DFT results

formula	symmetry	case	method	onset of strong absorption (10 per μm) [eV]	reflectance at 589 nm [%]	refractive index at 589 nm	extinction coefficient at 589 nm	refractive index at 193 nm	extinction coefficient at 193 nm	observed
ordered Mg0.4Cd0.4Zn0.2S	Imm2, orthorhombic	-	mBJ	4.593	12.39	2.086	0.000	2.793	0.920	-
PbZrHf2O8	P-42m, tetragonal	-	r2SCAN	3.259	17.32	2.425	0.000	2.655	0.888	-
MoNb2O8	Cmm2, orthorhombic	cell parameters taken from V2MoO8	v2-sregTM	2.898	19.97	2.616	0.004	1.752	1.768	-
ordered Hf0.5Zr0.5SiC2	P3m1, trigonal	-	MS2	1.105	25.59	2.861	0.687	2.670	2.082	-
ordered Hf0.25Zr0.75O2	P422, tetragonal	-	MS-B86bl	4.827	16.16	2.344	0.000	2.759	0.991	-
CO	Pnma	at 0.5 GPa	HSE06+D3	7.712	2.553	1.380	0.000	1.520	0.000	CO (P213): refractive index = 1.3 (film, at 632.8 nm, 20 K, laser interferometry)
BiZnMgSbN4	Pc, monoclinic	+2% (001) biaxial strain	HSE06	2.436	27.75	3.227	0.001	2.140	1.561	-
Cu2CoI4	Fmm2	+2.25% biaxial strain in the (001) plane	PBEsol	0.811	13.85	2.008	0.524	2.518	1.395	-
ordered Mg0.25Cd0.5Hg0.25S	I-42m, tetragonal	-	PBE0-1/3	3.940	14.20	2.209	0.000	2.364	0.676	-
ordered LiIn0.5Al0.5S0.5Se1.5	P1, triclinic	-	r2SCAN	3.468	17.32	2.425	0.000	2.280	1.727	-
Ba2KO6I	R-3, rhombohedral	-	HSE06	6.515	7.986	1.788	0.000	2.163	0.127	-
4H-tin(IV) sulfide	-	-	r2SCAN	3.111	23.96	2.918	0.012	2.589	2.241	SnS2 (P-3m1): refractive index = 2.16 (along c)
Sb2Te3	P21/m	-	r2SCAN+D3(BJ)	0.783	57.08	4.009	3.503	1.006	1.671	Sb2Te3 (trigonal, R-3m): refractive index = 9
ordered Sn0.5Si2.5N4	Pm, monoclinic	applied [010]–[001] shear of +4.5%	r2SCAN	4.864	12.68	2.106	0.000	2.518	0.433	-
ordered In0.375Ga0.5Al0.125N	Pm, monoclinic	-	B1WC	3.281	19.47	2.574	0.113	2.544	1.054	-
Ga5H9	I4mm, tetragonal	under 0.5 GPa	HSE06+D3	3.744	12.60	2.101	0.000	1.809	1.279	-